Computed values

MoSeTe in P63mc, nanosheet, 3-layer-thick film / HSE06@PBE (remark: doubtful: the step to a band edge, which was taken from another method's bands, may not hold here) / valence band maximum below the vacuum level 3.75 eV
AlN in Fm-3m / MACE-MPA-0+D3(BJ) (machine-learned potential) / atomic volume 8.1 Å³/atom; vs expt.: AlN (P63mc): volume = 10.43 Å³/atom (diffraction)
ScN, (001) thin film, approx. thickness 11 Å, Al instead of the outermost Sc / PBEsol / average nearest-neighbour interatomic distance 2.099 Å / thickness d from the bottommost to the topmost atom 8.781 Å / substituent–host NN distance in the slab 1.990 Å
MnP in Pnma, neutral Mn-on-P antisite, simulation box of 32 atoms / PBEsol (remark: doubtful) / N(E) within ~0.4 eV of EF 0.745 states/eV per atom / near-EF spin polarization -12.66 % / total spin magnetic moment of the cell 16.93 μB / maximum local spin moment 1.826 μB